DFT results

HfTiPdZn [P4mm, tetragonal], (1+1) SL
functional: PBEsol
ρ: 10.16 g/cm^3
mean nearest-neighbour distance: 2.728 angstrom
lattice constant a: 3.235 angstrom
c: 6.220 angstrom
mean separation ⟨d⟩ between titanium and its 14 closest neighbors: 2.907 angstrom
mean separation ⟨d⟩ between hafnium and its 14 closest neighbors: 2.994 angstrom

Zr2S2SeTe [P3m1]
functional: PBE+D3(BJ)
ρ: 5.117 g/cm^3
mean nearest-neighbour distance: 2.631 angstrom
lattice constant a: 3.722 angstrom
c: 12.26 angstrom
mean separation ⟨d⟩ between zirconium and its 6 closest neighbors: 2.676 angstrom

Mo [Im-3m]
functional: SCAN
DOS within ~0.4 eV of E_F: 0.580 states/eV per atom
intraband plasma frequency ω_p (isotropic average): 8.777 eV
product of resistivity and electron mean free path, averaged over directions: 6.202 10⁻¹⁶ Ω m²
experiment: plasma energy 7.46 eV (Drude fit by eye to infrared optical constants); Mo (Im-3m): product of resistivity and mean free path 7.7 10⁻¹⁶ Ω m² (film, 295 K, by Fuchs' model, Fuchs-Sondheimer fit of resistivity against thickness)

CsSnClIBr [P4/mmm, tetragonal], (1+1) SL
functional: PBE
formation energy from the elements: -1.3 eV per atom

HgZnS2 [P6_3mc, hexagonal]
functional: PET-OMat-S (machine-learned potential)
compression modulus: 58 GPa

matlockite-type BaFI [P4/nmm, tetragonal]
functional: r2SCAN
calculated band gap: 4.5 eV

Cs4LiAgBi2 [Amm2], 2 + 2 superlattice
functional: PBE
formation energy from the elements: -0.4 eV per atom

Ba3SrBiSb [Pmmm], 2 + 2 superlattice
functional: MACE-MPA-0 (machine-learned potential)
G_H: 12.49 GPa
VRH Young's modulus: 31.46 GPa

AlGaN2 [P3m1, trigonal], (1+1) SL
functional: LDA
calculated band gap: 2.9 eV

KLiTa2O6 [R3]
functional: r2SCAN+D3(BJ)-ATM
formation energy from the elements: -2.9 eV per atom

InTe, sheet, two monolayers stacked with a 180° twist, tellurium above tellurium
functional: PBE+D3(BJ)
interlayer binding energy of the bilayer: 0.176 J/m2

MoWN2 [P3m1], 4 + 4 superlattice
functional: PBEsol
DOS within ~0.4 eV of E_F: 0.378 states/eV per atom